DFT results

compound; space group; case; functional; remark; result; measured
TaWN; P4/nmm; -; PBEsol; -; bulk modulus 345 GPa; -
B2 CaCd; -; -; PBEsol; -; volume 26.8 Å³/atom; -
D022 TaAl3; -; -; PET-OMAD-S (machine-learned potential); -; energy of formation -0.31 eV/atom; formation enthalpy -26.1 kcal/mol (298 K)
NaSbF6; Fm-3m; at 6 GPa; r2SCAN; doubtful; hole mass (harmonic mean over directions) 3.625 m_e; -
AlB2N2P; P3m1; -1.5% biaxial strain in the (0001) plane; PBE0; -; calculated smallest direct gap 3.155 eV; -
cubic BAs; -; at 2.5 GPa; PBEsol; -; bulk modulus 150 GPa; BAs (zinc blende, F-43m) at ambient pressure: bulk modulus 148 GPa
GaB2N2P; P3m1; in the unit cell of AlB2N2P; PBE; -; hole mass (harmonic mean over directions) 0.374 m_e; -
zinc-blende AlP; -; (110) plane strained biaxially by +0.8%; GFN1-xTB (tight binding); without LO-TO splitting; top optical phonon 365 cm-1; unstrained AlP (zincblende, F-43m): zone-centre TO phonon 440 cm⁻¹
antifluorite Li2O; -; -; PBEsol; -; "longitudinal speed of sound in a polycrystal 9.294 km/s; transverse speed of sound in a polycrystal 5.873 km/s; elastic Debye temperature 961.5 K"; -
rock-salt LiF; -; +1.5% [001] uniaxial strain; PBEsol; without LO-TO splitting; top optical phonon 315 cm-1; unstrained LiF (Fm-3m): highest zone-centre phonon 305.2 cm⁻¹
α-B; R-3m; (0001) plane strained biaxially by -1%; vdW-DF2; -; hole mass (harmonic mean over directions) 0.291 m_e; unstrained B (β-rhombohedral, R-3m): hole mass 1.8 m_e
CsCl-type MgPd; Pm-3m; +2% biaxial strain in the (001) plane, other dimensions held; MS2; -; "density of states within about 0.2 eV of the Fermi level 0.429 states/eV per atom; mean in-plane stress, positive in tension 3.255 GPa"; -
L10 AuCu; P4/mmm; -; PBEsol+D3(BJ); -; "density of states within about 0.2 eV of the Fermi level 0.305 states/eV per atom; mean Fermi velocity 10.80 10⁵ m/s"; -
NaNbS2; P6_3/mmc; -1.5% uniaxial deformation along [0001], cell otherwise fixed; PBEsol; -; hole mass (harmonic mean over directions) 0.617 m_e; -
zinc-blende CdS; F-43m; -; MACE-MPA-0+D3(BJ) (machine-learned potential); -; energy relative to the wurtzite structure 3.78 meV/atom; -
zinc-blende ZnSe; -; -; PBEsol; -; "lattice constant a 5.630 Å; density 5.373 g/cm³; mean distance to the nearest neighbour 2.438 Å; shortest distance from Se to its first shell of neighbours 2.438 Å; longest distance from Se to its first shell of neighbours 2.438 Å"; a = 5.67 Å (298 K), density 5.27 g/cm³ (300 K)
Ti2RuCu; P4/mmm; -; LDA; -; energy of formation -0.40 eV/atom; -
vacancy-ordered double perovskite Cs2SnCl6; Fm-3m; -1% biaxial strain in the (001) plane; HSE06@PBE; -; calculated smallest direct gap 3.973 eV; unstrained Cs2SnCl6 (Fm-3m): optical gap 4.89 eV (powder, diffuse reflectance)
ScAlN2; P4/mmm; -; PBEsol; -; bulk modulus 227 GPa; -
ε-ZrH2; -; -; r2SCAN; -; "resistivity times mean free path, ρλ (in the basal plane) 19.92 10⁻¹⁶ Ω m²; resistivity times mean free path, ρλ (along c) 18.51 10⁻¹⁶ Ω m²"; -
MgHgS2; P-4m2; -; PBEsol; -; bulk modulus 59 GPa; -
rock-salt SrSe; Fm-3m; -; PBEsol; -; bulk modulus 46 GPa; bulk modulus 45 GPa (powder, high-pressure X-ray diffraction)
NbMo; P2_1/m; -; RPBE; -; "density of states within about 0.2 eV of the Fermi level 0.627 states/eV per atom; mean Fermi velocity 6.477 10⁵ m/s"; -
tetragonal CaC2; -; at 5 GPa; PBEsol; -; volume 14.3 Å³/atom; CaC2 (P-1) at ambient pressure: volume 16.32 Å³/atom (diffraction)
CdO; Fm-3m; -; r2SCAN; doubtful: the gap is so narrow that the bands may be crossed or inverted; calculated smallest direct gap 1.336 eV; smallest direct gap 2.26 eV (polycrystal, optical, degenerate n-type, annealed at 900 C, Burstein shifted, photocurrent spectroscopy)
ScInGaN3; P3m1; -; LDA; -; calculated smallest direct gap 1.845 eV; -
delta-TiN; -; at 10 GPa; vdW-DF-cx; -; volume 9.1 Å³/atom; TiN (Fm-3m) at ambient pressure: volume 9.51 Å³/atom (diffraction)
zinc-blende BeTe; -; -; HSEsol; -; calculated smallest direct gap 4.471 eV; smallest direct gap 4.1 eV (298 K)
zinc-blende MgTe; -; -; LDA; -; "Poisson's ratio (Hill average) 0.357; longitudinal speed of sound in a polycrystal 3.772 km/s; transverse speed of sound in a polycrystal 1.778 km/s; elastic Debye temperature 186.7 K"; -
damiaoite (PtIn2); -; -; WC; -; "density of states within about 0.2 eV of the Fermi level 0.379 states/eV per atom; mean Fermi velocity 11.31 10⁵ m/s"; -
NbMo2; I4/mmm; -; r2SCAN; -; lowest optical phonon at the zone centre (negative if imaginary) 192.2 cm⁻¹; -
cubic Laves phase LaPt2; -; -; PBEsol; -; "Poisson's ratio (Hill average) 0.308; longitudinal speed of sound in a polycrystal 4.162 km/s; transverse speed of sound in a polycrystal 2.190 km/s; elastic Debye temperature 271.6 K"; Debye temperature 236 K